Computed values

RuTiCa₂O₆ [No. 87] / r2SCAN (remark: doubtful: the cells may be in different spin or electronic states, so their differences needn't come from the stated change) / mean density of states in a window of roughly ±0.2 eV centred on E_F 0.654 states/eV per atom
CdNd [No. 221], (110) biaxial strain, ε = +1% / PBEsol / mean density of states in a window of roughly ±0.2 eV centred on E_F 4.186 states/eV per atom / Fermi-surface average of v_F 0.931 10⁵ m/s / spin polarisation near the Fermi level 86.14 % / maximum spin magnetic moment on a single atom 3.255 Bohr magnetons / elastic strain energy 1.337 meV atom⁻¹ / ⟨σ_∥⟩ (tension positive) 0.888 GPa
CuNaO₂ [No. 123] / PBEsol / mean density of states in a window of roughly ±0.2 eV centred on E_F 0.840 states/eV per atom / Fermi-surface average of v_F 2.582 10⁵ m/s / energy per atom referenced to the Cmcm structure 237.2 meV atom⁻¹
ReNi2Si [Fm-3m], on the lattice of MnNi2Si / rSCAN / mean density of states in a window of roughly ±0.2 eV centred on E_F 0.759 states/eV per atom / Fermi-surface average of v_F 3.220 10⁵ m/s / spin polarisation near the Fermi level -15.52 %
TiCoLa₂O₆ [No. 225] / vdW-DF-C09 / mean density of states in a window of roughly ±0.2 eV centred on E_F 0.219 states/eV per atom / spin polarisation near the Fermi level 99.01 % / maximum spin magnetic moment on a single atom 0.878 Bohr magnetons; vs expt.: TiCoLa2O6 (P21/c): ordered moment 2.88 μB (for Co, 1.5 K, neutron powder diffraction)
ordered Hf₀.₅Zr₀.₅W₀.₅Mo₁.₅ [No. 160], (0001) biaxial strain, ε = +1.5% / PBE / mean density of states in a window of roughly ±0.2 eV centred on E_F 0.514 states/eV per atom
WMo [Cmme], +2% biaxial strain in the (010) plane / r2SCAN / mean density of states in a window of roughly ±0.2 eV centred on E_F 0.514 states/eV per atom / Fermi-surface average of v_F 7.505 10⁵ m/s / elastic strain energy 18.16 meV atom⁻¹ / ⟨σ_∥⟩ (tension positive) 8.897 GPa
Ge₅Si₂C₃ [No. 160], [0001], [112̄0] shear strain component = +1.2% / PBE / mean density of states in a window of roughly ±0.2 eV centred on E_F 0.185 states/eV per atom / elastic strain energy 0.355 meV atom⁻¹ / tangential stress 0.538 GPa
HfSi₂ [No. 225] / LDA / mean density of states in a window of roughly ±0.2 eV centred on E_F 0.762 states/eV per atom / Fermi-surface average of v_F 5.203 10⁵ m/s / energy per atom referenced to the Fddd structure 810.2 meV atom⁻¹
TaNbP2 [Pmm2], +1% uniaxial strain along [100] / PBE / mean density of states in a window of roughly ±0.2 eV centred on E_F 0.185 states/eV per atom
Pt₂SnTe₆ [No. 164] / LAK / mean density of states in a window of roughly ±0.2 eV centred on E_F 0.418 states/eV per atom
Nb2Si3C5 [R3m] / PBEsol / mean density of states in a window of roughly ±0.2 eV centred on E_F 0.375 states/eV per atom
NbTi₂CN₂ [No. 164], (0001) biaxial strain, ε = -4.5% / PBE (remark: doubtful: the k-mesh, or the interpolation on it, may be too coarse) / mean density of states in a window of roughly ±0.2 eV centred on E_F 0.370 states/eV per atom
Pt2Ni2SiGe3 [Pm], +3% biaxial strain in the (010) plane, other dimensions held / r2SCAN / mean density of states in a window of roughly ±0.2 eV centred on E_F 0.323 states/eV per atom / elastic strain energy 26.14 meV atom⁻¹ / ⟨σ_∥⟩ (tension positive) 8.862 GPa
Sn₂Co₃ [No. 166], (0001) biaxial strain, ε = +3% / PBEsol / mean density of states in a window of roughly ±0.2 eV centred on E_F 1.204 states/eV per atom / spin polarisation near the Fermi level -44.11 % / maximum spin magnetic moment on a single atom 0.479 Bohr magnetons / elastic strain energy 24.43 meV atom⁻¹ / ⟨σ_∥⟩ (tension positive) 8.308 GPa
SnAlNiMn [No. 216], cell parameters taken from MnNiGaSn / AM05 / mean density of states in a window of roughly ±0.2 eV centred on E_F 0.721 states/eV per atom / Fermi-surface average of v_F 2.872 10⁵ m/s / spin polarisation near the Fermi level -63.18 % / maximum spin magnetic moment on a single atom 3.263 Bohr magnetons
CuGaSe2 [P63/mmc] / PBEsol / mean density of states in a window of roughly ±0.2 eV centred on E_F 0.054 states/eV per atom
PtCoRuSi₆ [No. 44], (100) biaxial strain, ε = +1.5% / PBE / mean density of states in a window of roughly ±0.2 eV centred on E_F 0.256 states/eV per atom / elastic strain energy 5.553 meV atom⁻¹ / ⟨σ_∥⟩ (tension positive) 3.995 GPa
Al₂Ga₂N₃As [No. 8], +0.75% [001] uniaxial strain / PBE / mean density of states in a window of roughly ±0.2 eV centred on E_F 0.070 states/eV per atom / elastic strain energy 0.408 meV atom⁻¹ / stress along the uniaxial loading direction (positive for tension) 1.282 GPa
TiN [No. 194] / PBEsol / mean density of states in a window of roughly ±0.2 eV centred on E_F 0.353 states/eV per atom / G_Hill 156.0 GPa / VRH Young's modulus 397.8 GPa / second-order elastic constant C11 571.7 GPa / second-order elastic constant C12 164.6 GPa / second-order elastic constant C13 131.4 GPa; vs expt.: TiN (Fm-3m): Young's modulus 440 GPa; TiN (cubic, Fm-3m): shear modulus 192 GPa
Co₂Fe [No. 187] / PBEsol / mean density of states in a window of roughly ±0.2 eV centred on E_F 1.507 states/eV per atom / spin polarisation near the Fermi level 14.85 % / maximum spin magnetic moment on a single atom 1.646 Bohr magnetons
Ti₄CN [No. 119], (001) biaxial strain, ε = -0.5% / rev-vdW-DF2 / mean density of states in a window of roughly ±0.2 eV centred on E_F 0.517 states/eV per atom
ScV2N2Cl [P-6m2] / TPSS / mean density of states in a window of roughly ±0.2 eV centred on E_F 0.744 states/eV per atom
Fe₂BiLaO₆ [No. 155], FM spin arrangement / WC / mean density of states in a window of roughly ±0.2 eV centred on E_F 0.547 states/eV per atom / spin polarisation near the Fermi level -57.38 % / maximum spin magnetic moment on a single atom 2.487 Bohr magnetons
TiTa₃C₄ [No. 47] / PW91 (remark: doubtful: the k-mesh, or the interpolation on it, may be too coarse) / mean density of states in a window of roughly ±0.2 eV centred on E_F 0.336 states/eV per atom
Ni₃Ta₃GeSi₂ [No. 189], at a pressure of 12 GPa / SCAN / mean density of states in a window of roughly ±0.2 eV centred on E_F 0.680 states/eV per atom
fcc Ir [No. 225] / r2SCAN / mean density of states in a window of roughly ±0.2 eV centred on E_F 0.904 states/eV per atom / Fermi-surface average of v_F 7.981 10⁵ m/s / G_Hill 238.2 GPa / VRH Young's modulus 590.6 GPa / second-order elastic constant C11 634.3 GPa / second-order elastic constant C12 249.6 GPa; vs expt.: shear modulus 208.88 GPa (A1 (fcc)), Young's modulus 527 GPa (fcc, 293 K, dynamic), C11 580 GPa (single crystal, 300 K), C12 242 GPa (single crystal, 300 K)
VNbN₂ [No. 25], (001) biaxial strain, ε = -0.8% / AM05 / mean density of states in a window of roughly ±0.2 eV centred on E_F 0.141 states/eV per atom
WNI, two-dimensional crystal / MS2 / mean density of states in a window of roughly ±0.2 eV centred on E_F 0.607 states/eV per atom
MoTaS₄ [No. 8], (100) biaxial strain, ε = -0.75% / PW91 / mean density of states in a window of roughly ±0.2 eV centred on E_F 0.461 states/eV per atom
SnReS4 [P-6m2], +3% uniaxial strain along [1-100] / PBE+D3(BJ) / mean density of states in a window of roughly ±0.2 eV centred on E_F 0.339 states/eV per atom / elastic strain energy 4.708 meV atom⁻¹ / stress along the uniaxial loading direction (positive for tension) 3.145 GPa
Ga₆PdCe [No. 123], (100) biaxial strain, ε_∥ = -3%, ε_⊥ = 0 / r2SCAN (remark: doubtful: the average over energy may be far from the value at the Fermi level itself, and can even change the other way) / mean density of states in a window of roughly ±0.2 eV centred on E_F 0.563 states/eV per atom